At the HSE06 level, the (010) surface of In2Al2N3P (Cm) (8.8 Å film) shows an electron affinity of 4.05 eV.
At the PBEsol level, a (110) slab of zircon-type BNbO4 (8.9 Å film) (remark: doubtful: it includes the strain energy of another functional's geometry) shows a surface energy of 1.46 J/m2.
According to RPBE, a (11-20) slab of aluminum diboride (AlB2) (P6/mmm, #191) (12.0 Å film) has a density of states within about 0.2 eV of the Fermi level of 0.163 states/eV per atom.
According to HSE03, Hg2 Mg1 S2 Se1 (I-4m2, #119) has a calculated smallest direct gap of 0.965 eV.
At the PBEsol level, Cd2 O5 Zn3 (R3m, #160) shows a calculated gap between filled and empty levels of 0.000 eV.
According to r²SCAN, a two-dimensional crystal of Bi2 Ge1 Te4 (R-3m, #166) (2 layers) has an ionization energy of 4.98 eV.
According to r2SCAN+D3(BJ), a sheet of WMoSe4 (Pmma) (2 layers) has an ionization energy of 5.25 eV.
According to PBEsol, Ba1 Li4 N2 (I4_1/amd, #141) has a lattice constant a of 3.833 Å, a lattice constant c of 28.03 Å, a density of 3.114 g/cm³, a mean distance to the nearest neighbour of 2.093 Å and a shortest distance between two atoms of 1.921 Å.
At the r2SCAN+D3(BJ) level, I2 Te2 Th1 (C2/m, #12) shows a lattice constant a of 7.687 Å, a lattice constant b of 14.43 Å and a lattice constant c of 7.791 Å. In the lab, it shows a = 7.642, b = 14.336, c = 7.727 Å (diffraction, on the paper's own axes).
According to r²SCAN, a (110) slab of α-tungsten (4.5 Å film) (remark: doubtful: it includes the strain energy of another functional's geometry) has a surface energy of 3.32 J/m2. Experiment gives W (Im-3m) a mean surface energy of 2.9 J/m² (crystal-vapour).
At the vdW-DF-cx level, a (100) slab of Cr2 Tl1 (I4/mmm, #139) (4.5 Å film) (remark: doubtful) shows a work function of 4.08 eV.
At the r2SCAN+D3(BJ) level, a (11-20) slab of Cd1 Te2 Zn1 (P3m1, #156) (6.6 Å film) shows an ionization energy of 5.70 eV.
At the WC level, lithium nitride (Li3N) (P6/mmm, #191) shows a hole mass (harmonic mean over directions) of 1.353 m_e.
According to PBE+D3(BJ), Sb substituting for Se (Sb_Se) in Hf1 S5 Se1 Sn2 (P3m1, #156) (1 in 4) (remark: doubtful) has a net spin moment of the cell of 0.164 μB and a largest spin moment on one atom of 0.027 μB.
At the PBE level, a neutral N vacancy (next to 5 Sc and 1 Y) in YSc6AlN8 (C2/m) (32-atom cell) shows a calculated widest gap near the Fermi level of 0.548 eV and a calculated gap between filled and empty levels of 0.000 eV.
According to LDA, Ge2 Ir1 Pt1 (Pmc2_1, #26) has a density of states within about 0.2 eV of the Fermi level of 0.168 states/eV per atom.